DFT results

crystal  space group  system  method  remark  result  experimental value
orthorhombic SeF$_4$  P2$_1$2$_1$2$_1$  -  r²SCAN+D4  -  modulus of rigidity 4 GPa; Young's modulus (Y) 10 GPa  -
T2-Al$_2$MgC$_2$  -  -  Boltzmann equation in r²SCAN  -  wave-like tunneling fraction of the lattice thermal conductivity at 300 K from the Boltzmann transport equation with r2SCAN 2.13 %; κ$_{ph}$ anisotropy ratio (max/min, 300 K, r2SCAN-BTE) 1.53; lowest principal lattice thermal conductivity at 300 K from the phonon Boltzmann equation with r2SCAN force constants 14.36 W/(m K); r2SCAN BTE mode-averaged phonon linewidth normalized by frequency at 300 K 1.46 %; isotropic average of the lattice thermal conductivity tensor at 300 K (Boltzmann transport, r2SCAN meta-GGA) 19.42 W/(m K); r²SCAN κ$_l$,avg at T = 300 K and grain size d = 20 nm 8.56 W/(m K)  -
monoclinic Al$_2$Ag$_2$Se$_3$S  C2  -  hybrid DFT (HSE06)  -  net spin moment 0.00 Bohr magnetons per atom  -
cubic hafnium titanium nitride HfTi$_3$N$_4$  Pm$\bar{3}$m  -  DFT (r2SCAN)  -  modulus of rigidity 190 GPa; Young's modulus (Y) 468 GPa  -
Hf4In5Al  P4/m  -  DFT (r2SCAN)  -  enthalpy of formation -0.27 eV per atom  -
orthorhombic lanthanum gold oxide La$_4$Au$_2$O$_9$  Pbcn  -  DFT (r2SCAN)  -  density 7.79 g/cm3; signed distance to the hull of all other phases (positive above) 7 meV/atom; cohesive energy of the solid 5.84 eV per atom  -
orthorhombic praseodymium gallium selenide Pr$_3$GaSe$_2$  Immm  temperature: 300, mass of: Ga, mass: 204.0  Boltzmann equation in r²SCAN, with Ga's mass set to 204  -  mean fractional linewidth ⟨Γ/ω⟩ at T = 300 K from the phonon BTE (r2SCAN, one element assigned a different mass) 0.54 %; wave-like tunneling fraction of the lattice thermal conductivity at 300 K from the Boltzmann transport equation in r2SCAN with the mass of one element altered 0.58 %; Γ$_{4ph}$/Γ$_{total}$ of heat-carrying phonons at 300 K (r2SCAN, BTE, mass of one element changed) 9.5 %; phonon MFP at 50% κ$_L$ accumulation at 300 K from the r2SCAN BTE with the atomic mass of one element modified 58.6 nm  -
Ga2SiTe  I-42d  -  r²SCAN+rVV10 with independent particles and HSE06's gap, at long wavelengths  -  long-wavelength birefringence in the independent-particle approximation 0.033; static refractive index in the independent-particle approximation 3.38  -
BaIn4Se7  Pmn21  -  AMSET without the carriers' screening of phonons (r²SCAN's bands fitted to HSE06's, with spin-orbit coupling)  -  AMSET-calculated electron mobility μ$_e$ at 900 K 22 cm²/Vs; AMSET-calculated power factor (PF) at 900 K, maximised over electron concentration 2.8 μW/(cm K²); Seebeck coefficient calculated with AMSET at 900 K and an electron concentration of 10¹⁹ cm⁻³ -247 μV/K; peak n-type ZT at 900 K with an assumed lattice thermal conductivity 0.20; second-best-axis μ$_n$ at 900 K computed with AMSET 21 cm²/Vs; 1/τ$_{POP}$ (electrons, pure crystal, 900 K) 302.8 per ps  -
monoclinic Ge$_2$SeS  P2$_1$/m  -  strained cells' stresses (r²SCAN+rVV10)  -  longitudinal elastic modulus (AMSET input) 59 GPa  -
Ta2N  P-31m  -  DFT (r2SCAN)  -  intraband plasma energy at the r2SCAN level 4.02 eV; r2SCAN square-wire resistivity ρ (w = 8 nm, T = 300 K) 27.8 μΩ-cm; electrical resistivity due to phonon scattering at 77 K, calculated with Ziman's formula and the r2SCAN functional 4.88 μΩ-cm; Drude relaxation time at 300 K (r2SCAN) 10.3 fs; r2SCAN relative temperature coefficient of the electron-phonon resistivity, d(ln ρ)/dT, at 300 K 0.369 % per K; electrical resistivity anisotropy ratio (max/min) 2.18  -
orthorhombic NiSeO$_4$  Cmcm  -  Meep, on r²SCAN+U with the gap of HSE06  -  extinction ratio of the wire-grid polariser at a wavelength of 248 nm 0.4 dB; optical transmission through the wire-grid polarizer (WGP) at 248 nm 99 %  -
gahnite (Al$_2$ZnO$_4$)  -  -  hybrid DFT (HSE06)  -  κ$_{lat}$ (a axis, 300 K, HSE06 BTE) 29.45 W/(m K); κ$_{ph}$,b (300 K, HSE06 BTE) 29.45 W/(m K); c-axis κ$_l$ at T = 300 K obtained by solving the BTE at the HSE06 level 29.45 W/(m K); Λ at κ$_{cum}$/κ$_L$ = 0.5 (HSE06 phonon BTE, 300 K) 114.4 nm; mean lattice contribution to the thermal conductivity at 300 K with all elements monoisotopic (Boltzmann equation, HSE06) 30.33 W/(m K); relative weight of the four-phonon channel in the scattering of phonons that carry heat, from HSE06-based Boltzmann transport at 300 K 2.7 %  thermal conductivity 27.3 W/(m K) (ceramic, 97.0% dense, xenon flash)
tetragonal copper magnesium tin telluride Cu$_2$MgSnTe$_4$  I$\bar{4}$2m  -  an optimally tuned hybrid (PBE-based)  -  optimally tuned α$_{SR}$ 32.7 %; spatial spread of the Wannier orbital on which the hybrid functional is tuned 3.01 Å²  -
monoclinic copper cadmium aluminum sulfide CuCdAlS$_3$(010)  Cm  -  DFT (r2SCAN)  -  surface energy γ 0.50 J/m²  -
orthorhombic indium aluminum nitride In$_2$AlN$_3$  Cmc2$_1$  -  DFT (r2SCAN)  -  d$_h$ 0.8 pC/N; minimum principal strain per unit electric field along the polar axis -3.4 pC/N; largest shear component of the piezoelectric tensor d$_{ij}$ 9.5 pC/N; highest piezoelectric coupling k² for thickness-shear vibration 7.0 %  -
monoclinic rubidium vanadium oxide RbV$_3$O$_8$  P2$_1$/m  -  Boltzmann equation in r²SCAN+rVV10  -  wave-like tunneling fraction of the lattice thermal conductivity at 300 K from the Boltzmann transport equation with r2SCAN 17.57 %; κ$_{ph}$ anisotropy ratio (max/min, 300 K, r2SCAN-BTE) 2.23; lowest principal lattice thermal conductivity at 300 K from the phonon Boltzmann equation with r2SCAN force constants 1.15 W/(m K); r2SCAN BTE mode-averaged phonon linewidth normalized by frequency at 300 K 2.53 %; isotropically averaged lattice contribution to the thermal conductivity at 300 K (vdW-corrected r2SCAN) 1.97 W/(m K)  -
YO  Fm-3m  -  DFT (r2SCAN)  -  bulk modulus B$_0$ 155 GPa  -
cubic Ce-Sn compound CeSn$_3$  Pm$\bar{3}$m  -  DFT (r2SCAN)  -  mean atomic volume 26.6 A^3/atom  volume 26.14 Å³/atom (diffraction)
calcium ferrite-type Al$_2$CaO$_4$  -  -  DFT (r2SCAN)  -  max. principal κ$_L$ (300 K, BTE, r2SCAN) 22.20 W/(m K)  -
triclinic Ag$_6$TeO$_8$  P$\bar{1}$  -  r²SCANh  -  enthalpy of formation -0.39 eV per atom  -
orthorhombic Sc$_2$SiSe  Cmcm  -  r²SCAN+rVV10  -  MFP below which phonons contribute 50% of κ$_{lat}$ at 300 K (r²SCAN, BTE) 30.5 nm; r2SCAN BTE 4ph share of heat-carrying phonon scattering at T = 300 K 8.4 %  -
orthorhombic Mg$_2$AsN$_3$  Cmc2$_1$  -  DFT (r2SCAN)  -  density 3.83 g/cm3; signed distance to the hull of all other phases (positive above) -139 meV/atom; cohesive energy of the solid 4.10 eV per atom  -
BaCuBi  P63/mmc  -  DFT-PBEsol  -  net spin moment 0.00 Bohr magnetons per atom  -
monoclinic SnGe$_2$O$_6$  C2/c  -  hybrid DFT (HSE06)  -  theoretical E$_g$ (direct) 4.33 eV  -
monoclinic platinum selenide Pt$_2$Se$_3$  C2/m  -  DFT (r2SCAN)  -  enthalpy of formation -0.29 eV per atom  -
cubic In$_4$GeS$_4$(111)  Pa$\bar{3}$  -  DFT (r2SCAN)  may be polar  surface energy γ 0.65 J/m²  -
monoclinic Pr-Ni compound Pr$_2$Ni(001)  C2/m  no spin  DFT (r2SCAN)  -  surface energy γ 0.76 J/m²  -
tetragonal strontium rhodium arsenide SrRh$_2$As$_2$  I4/mmm  -  DFT (r2SCAN)  -  theoretical bandgap energy 0.00 eV  -
orthorhombic zirconium iron silicide ZrFeSi(201)  Pnma  -  DFT (r2SCAN)  -  work function φ 3.91 eV  -
triclinic yttrium aluminum oxide Y$_4$Al$_4$O$_{11}$  P1  -  DFT (r2SCAN)  -  high-frequency dielectric constant ε$_∞$ (r2SCAN) 4.64  -
cristobalite-type PON  I2$_1$2$_1$2$_1$  -  hybrid DFT (HSE06)  -  theoretical E$_g$ (direct) 7.27 eV  -